At the HSE06 level, tetragonal ordered Mg₀.₅Zn₀.₅O(110) (No. 123) (8.5-Å-thick slab) shows an E_vac − E_VBM of 5.47 eV.
At the r2SCAN level, cubic RuRhAgAl(110) (No. 216) (8.7-Å-thick slab) shows a mean density of states in a window of roughly ±0.2 eV centred on EF of 1.338 states/eV per atom.
At the EAM (force field) level, body-centered cubic tantalum metal(111) (8.5-Å-thick slab) shows a surface energy per unit area of 2.52 J/m^2. Measurements on Ta (bcc, Im-3m) find a mean surface energy of 2.9 J/m² (value for 0 K).
According to PBEsol, Al substituting for Si in ZrSiC2 (R3m) (1 in 7) has a substitution energy of 0.83 eV.
At the PBE+D3(BJ) level, a 2D slab of trigonal triniobium octachloride (No. 164) (1-layer slab) shows a cleaving energy of 0.28 J/m^2.
At the PBE level, O-site Cl (next to 2 W) in tetragonal WReO₆ (No. 123) (dopant: Cl, 4.17%) shows a mean density of states in a window of roughly ±0.4 eV centred on EF of 0.215 states/eV per atom.
According to PBEsol, vanadium-site Fe in tetragonal VCr₂O₆ (No. 136) (1/4 substitution) (remark: doubtful: the moment doesn't fit the electron count, so bands are partly filled on this k-mesh) has a net magnetic moment of the simulation cell (spin only) of 19.5 μ_B and a maximum local spin moment of 2.163 μ_B.
At the PBE+D3(BJ) level, a sheet of MoReS2Te2 (Cm) (2 layers) shows a mean density of states in a window of roughly ±0.2 eV centred on EF of 0.431 states/eV per atom.
According to r2SCAN, rhombohedral SnGeSeTe(112̄0) (No. 160) (4.2-Å-thick slab) has a surface energy per unit area of 0.19 J/m^2.
According to r2SCAN, monoclinic GaAl₅As₆(100) (No. 12) (13.4-Å-thick slab) has a work function of 4.85 eV.
According to PBEsol, the (010) surface of FeNbO4 (Cmmm) (6.7 Å film) (remark: not the ground state) has a surface energy per unit area of 0.23 J/m^2.
At the r2SCANh level, the (110) facet of rutile (titania) (9.7-Å-thick slab) shows an E_vac − E_VBM of 8.26 eV. In the lab, it shows an ionisation energy of 8.2 eV ((110) face).
According to PBEsol, the (11-20) surface of wurtzite GaP (P63mc) (3.9 Å film) has an electron affinity of 3.87 eV. In experiments on GaP (cubic, F-43m), the electron affinity is 3.8 eV.
According to PBE+D3, a 2D slab of MgSnIBr₅ (remark: doubtful: it includes the strain energy of another functional's geometry) has an E_mix (reference: MgSnBr₆ and MgSnI₆ sheets of the same type) of 2.392 meV/atom.
At the vdW-DF-cx level, tetragonal MoNi(101) (No. 123) (6.4-Å-thick slab) shows a mean density of states in a window of roughly ±0.2 eV centred on EF of 1.060 states/eV per atom.
According to HSE06@PBE, zinc-blende cadmium(II) selenide(110) (No. 216) (6.5-Å-thick slab) has a calculated band gap of 2.29 eV. As measured, bulk CdSe (sphalerite, F-43m) has a band gap of 1.7 eV (300 K, direct).
According to PBEsol, orthorhombic Mn₂AuAl(110) (No. 47) (9.0-Å-thick slab) has a total magnetic moment per atom of 1.67 μB per atom.
According to PBE0@PBE, a neutral O monovacancy (next to 1 Ga) in rhombohedral indium gallium zinc oxide (No. 160) ((0001) biaxial strain ε = +0.8% (indexed on the ordered crystal's axes), 28 atoms per cell) has a calculated max. energy gap near EF of 1.664 eV and a calculated energy gap between occupied and unoccupied states of 1.447 eV. As measured, undoped InGaZnO4 (R-3m) has a band gap of 3.5 eV (single crystal).
At the LDA level, a thin (001)-oriented layer of IrGe (thickness ≈ 9 Å, Pb substituted for the outermost Ge) shows a mean density of states in a window of roughly ±0.2 eV centred on EF of 0.586 states/eV per atom.
At the HSE06@PBE level, a 2D slab of monoclinic ordered GaTe₀.₂₅Se₀.₇₅ (No. 10) (1-layer slab) (remark: doubtful) shows an electron affinity of 3.42 eV.
According to PBE, rhombohedral ordered Ga₀.₅Al₀.₅Sb(112̄0) (No. 160) (6.5-Å-thick slab) (remark: doubtful: it includes the strain energy of another functional's geometry) has a surface energy per unit area of 0.54 J/m^2.
At the PBE+D3 level, orthorhombic distrontium copper trioxide (No. 71) shows a mean density of states in a window of roughly ±0.2 eV centred on EF of 0.121 states/eV per atom.
At the PBE0@PBE level, orthorhombic Al₃AsSb₂(010) (No. 44) (19.0-Å-thick slab) shows a calculated band gap of 1.75 eV.
According to r2SCAN, a 2D slab of HfTaSe₄ has a work function of 4.96 eV.
According to PBE, rhombohedral magnesium metal(0001) (No. 166) (13.1-Å-thick slab) has a surface energy per unit area of 0.55 J/m^2. As measured, Mg (P63/mmc) has a mean surface energy of 0.79 J/m².
At the PBEsol level, the (10-11) surface of hexagonal La2O3 (P-3m1) (8.9 Å film) shows an E_vac − E_VBM of 2.35 eV.
According to r2SCAN, orthorhombic Mn₂RuPtP₂(100) (No. 31) (7.3-Å-thick slab) has a total magnetic moment per atom of 1.20 μB per atom.
At the PBEsol level, the (100) surface of SnGeSi (Imm2) (4.1 Å film, hydrogen-capped) shows a surface formation energy with respect to the bulk and H₂ molecules of 0.260 J/m^2.
At the PBE level, orthorhombic Lu₂YN₃(010) (No. 71) (7.2-Å-thick slab) shows an electron affinity of 2.92 eV.
According to PBE, cubic ordered CdTe₀.₂₅Se₀.₇₅ (No. 215) has a largest normal-mode wavenumber at the simulation cell's Brillouin-zone center of 163.0 cm^-1 and a formation energy referenced to the F4̄3m phases of CdTe and CdSe of 10.71 meV/atom.
At the MACE-MPA-0 (machine-learned potential) level, W6Re (C2/m) shows a bulk modulus B of 362 GPa.
At the PET-MAD-S 1.6 (machine-learned potential) level, trigonal Cd₂AsCl (No. 156) (remark: without LO-TO splitting) shows a maximum zone-center phonon frequency (no LO-TO splitting) of 222 cm^-1.